DFT results

r2SCAN+rVV10 gives HfRhSn in Pnma a formation energy of -0.7 eV atom⁻¹.
DFT (r2SCAN) gives tetragonal TaAsSe in P4/nmm, No. 129 (remark: doubtful: the cell is unstable against strain in DFT) an elastic stiffness constant C11 of 88.78 GPa, an elastic stiffness constant C12 of 140.9 GPa, an elastic stiffness constant C13 of 104.8 GPa, an elastic stiffness constant C33 of 214.4 GPa and an elastic stiffness constant C44 of -9.02 GPa.
HSE06+D3(BJ) predicts that triclinic C5H10N10O2 in P-1, No. 2 has a theoretical smallest direct gap of 4.805 eV and a hole effective mass (harmonic mean over directions) of 4.125 m_0.
HISS predicts that cubic Ga3Y in Pm-3m, No. 221 has a theoretical band gap of 0.0 eV.
MACE-MPA-0 (machine-learned potential) gives tetragonal GaAlAg2S4 in I-42m, No. 121 a formation energy of -0.6 eV atom⁻¹.
DFT (PBEsol) predicts that rhombohedral TiLaP2 in R-3m, No. 166 has a crystal density of 5.193 g cm⁻³, an average nearest-neighbour interatomic distance of 2.633 Å, an a-axis lattice constant of 3.800 Å, a c of 19.08 Å and a mean distance d_avg of the 6 nearest atoms from the Ti site of 2.546 Å.
DFT (r2SCAN) predicts that cubic ZrSn3O in Pm-3m, No. 221 has a theoretical band gap of 0.0 eV.
DFT (r2SCAN) predicts that orthorhombic C3Se2 in Cmce, No. 64 has a hole effective mass (harmonic mean over directions) of 0.619 m_0.
Experiment gives Bi2GeO5 (Cmc21) a = 15.667, b = 5.493, c = 5.376 Å (diffraction, on the paper's own axes). DFT (r2SCAN) gives orthorhombic Bi2GeO5 in Cmc21, No. 36 (+3% biaxial strain in the (001) plane) an a-axis lattice constant of 16.20 Å, a length of lattice vector b of 5.687 Å, a c of 5.345 Å, a crystal density of 7.694 g cm⁻³, an average nearest-neighbour interatomic distance of 1.964 Å and a d_min(Ge–first shell) of 1.748 Å.
DFT (r2SCAN) gives orthorhombic Ni5Fe in Cmmm, No. 65 (+4.5% uniaxial strain along [001], other dimensions held) a density of states N(E) averaged over approximately E_F ± 0.2 eV of 0.718 states/eV per atom, a spin polarisation in the vicinity of the Fermi level of -58.84 % and a maximum local spin moment of 3.143 μ_B.
DFT (PBEsol) predicts that orthorhombic Ti2NbZr3Ge4 in Amm2, No. 38 (-1.6% biaxial strain in the (100) plane) has a volume of 17 Å3/atom.
BLYP+D3 gives cubic K3SbO4 in P-43n, No. 218 (-3% biaxial strain in the (001) plane) an effective mass of electrons of 0.49 m_0.
vdW-DF3-opt1 gives Al3B5N5P3 in P3m1 a density of states N(E) averaged over approximately E_F ± 0.4 eV of 0.291 states/eV per atom.
Experiment gives Mg2As2O7 (thortveitite type, C2/m) a density of 4.004 g/cm³ (X-ray density). DFT (PBEsol) predicts that triclinic magnesium pyroarsenate in P-1, No. 2 has a crystal density of 3.919 g cm⁻³, an average nearest-neighbour interatomic distance of 1.754 Å, an a-axis lattice constant of 4.822 Å, a length of lattice vector b of 5.425 Å, a c of 10.70 Å and a mean distance d_avg of the 4 nearest atoms from the As site of 1.716 Å.
PET-OMat-S (machine-learned potential) predicts that orthorhombic Al6VTa in Cmmm, No. 65 (+2% biaxial strain in the (010) plane) has a total energy per atom referenced to zero strain of 11.15 meV per atom and an average in-plane stress (tensile positive) of 5.588 GPa.
DFT (PBEsol) predicts that monoclinic Cu2Rb5KBr4 in C2/m, No. 12 (remark: doubtful) has an effective mass of electrons of 0.74 m_0.
DFT (r2SCAN) gives monoclinic CrRbS2 in C2/c, No. 15 a hole effective mass (harmonic mean over directions) of 2.429 m_0 and a maximum local spin moment of 2.415 μ_B.
r2SCAN+D3(BJ) predicts that monoclinic GaInCl6 in C2, No. 5 (on the lattice of InAlCl6) has a Hill-averaged shear modulus G_H of 11.11 GPa, a Young's modulus (Voigt–Reuss–Hill average) of 28.40 GPa and a Poisson's ratio (Voigt–Reuss–Hill average) of 0.278.
MACE-MPA-0+D3(BJ) (machine-learned potential) predicts that RbTlHg2Sb2 in P-3m1 (on the lattice of CsTlHg2Sb2) has an elastic stiffness constant C44 of 14.05 GPa, a Poisson's ratio (Voigt–Reuss–Hill average) of 0.301, a polycrystalline longitudinal elastic wave velocity v_l of 2.154 km/s, a v_t (polycrystal) of 1.149 km/s and an elastic Debye temperature θ_D of 118.3 K.
PBEsol+SOC gives cubic Y3GeC in Pm-3m, No. 221 a theoretical band gap of 0.0 eV.
DFT (r2SCAN) predicts that rhombohedral MnTlF6 in R-3, No. 148 has a minimum optical phonon frequency ω_min at the Γ point (imaginary modes negative) of 83.04 cm^-1.
rVV10 gives monoclinic C3H3IN2O3 in P21/m, No. 11 (remark: doubtful) an effective mass of electrons of 6.09 m_0.
LAK predicts that tetragonal Sn5RuSc in P4/mmm, No. 123 has a density of states N(E) averaged over approximately E_F ± 0.2 eV of 0.468 states/eV per atom.
HSE06+D3 predicts that orthorhombic carbon ditelluride in Pbcn, No. 60 (at 1.5 GPa) has a minimum optical phonon frequency ω_min at the Γ point (imaginary modes negative) of 10.89 cm^-1.